{"formula": "Ga2Al2As3P", "sg": "Fmm2", "xc": "PET-OMat-S (machine-learned potential)", "volume [Å³ per atom]": 23}
{"formula": "BaSe", "sg": "I4/mmm", "case": "neutral Se vacancy, under -0.75% of biaxial strain in the (001) plane, 32-atom cell", "xc": "HSE03", "calculated widest gap near the Fermi level [eV]": 1.356, "calculated gap between filled and empty levels [eV]": 0.000, "largest spin moment on one atom [μB]": 0.042, "expt.": "undoped BaSe (Fm-3m): band gap = 3.6 eV"}
{"formula": "ScInN2", "sg": "P4/mmm", "xc": "DFT-HSE06", "calculated smallest direct gap [eV]": 2.127}
{"formula": "TaMo2SnSe4S4", "sg": "P3m1", "xc": "DFT-PBE", "remark": "doubtful: it includes the strain energy of another functional's geometry", "energy of mixing from TaMo2SnS8 and TaMo2SnSe8 in the P-6m2 structure [meV/atom]": 3.521}
{"formula": "BaSc4Si3", "sg": "P4/mmm", "case": "Mn-on-Sc substitution, 12.5% Mn substitution", "xc": "DFT-PBE", "density of states within about 0.4 eV of the Fermi level [states/eV per atom]": 0.825, "spin polarisation near the Fermi level [%]": 0.26, "net spin moment of the cell [μB]": 2.941, "largest spin moment on one atom [μB]": 3.640}
{"formula": "CaGaSi3", "sg": "Fmm2", "xc": "MACE-MPA-0 (machine-learned potential)", "remark": "doubtful: it relaxed to a cell whose proportions differ from the given one's by over 8%", "bulk modulus [GPa]": 55}
{"formula": "vanadyl molybdate", "sg": "P4/n", "xc": "SCAN", "density of states within about 0.4 eV of the Fermi level [states/eV per atom]": 0.019, "largest spin moment on one atom [μB]": 0.968, "expt.": "ordered moment = 0.41 μB (for V, 2 K, neutron powder diffraction)"}
{"formula": "RuIrO4", "sg": "Cmmm", "xc": "DFT-r2SCAN", "volume [Å³ per atom]": 11}
{"formula": "SnSi3C4", "sg": "P3m1", "case": "(11-20) surface, 8.0 Å thin film", "xc": "PBE+D3(BJ)", "remark": "doubtful: it includes the strain energy of another functional's geometry", "surface energy [J/m²]": 2.3}
{"formula": "NbTi3Si3Ge", "sg": "Pm", "case": "neutral Ge-on-Si antisite defect (site 3 of 3), cell size N_atoms = 32", "xc": "DFT-PBEsol", "density of states within about 0.4 eV of the Fermi level [states/eV per atom]": 0.586}
{"formula": "galena (PbS)", "sg": "Fm-3m", "xc": "DFT-PBE", "volume [Å³ per atom]": 27, "expt.": "volume = 25.86 Å³/atom (120 K, diffraction)"}
{"formula": "CdHgTe2", "case": "film with its surfaces parallel to the (11-20) planes, ~7 Å thick ({110} of the parent cubic lattice)", "xc": "DFT-PBE", "electron affinity [eV]": 4.1}
{"formula": "Sc2AlN3", "sg": "C2/m", "case": "(001) surface, 5.9 Å film", "xc": "DFT-r2SCAN", "ionization energy [eV]": 3.4}
{"formula": "TaW2MoS8", "sg": "P-6m2", "case": "neutral vacancy on the S sublattice (site 3 of 4), 36-atom supercell, elemental reference states", "xc": "SevenNet-l3i5 (machine-learned potential)", "remark": "doubtful: it includes the strain energy of another functional's geometry", "formation energy [eV]": 2.6}
{"formula": "rock-salt ScN", "sg": "Fm-3m", "case": "(110) surface, 4.7 Å film", "xc": "revPBE", "work function [eV]": 2.7}
{"formula": "GdCuAs2", "sg": "P4/nmm", "xc": "DFT-r2SCAN", "magnetic moment [μB per atom]": 1.7}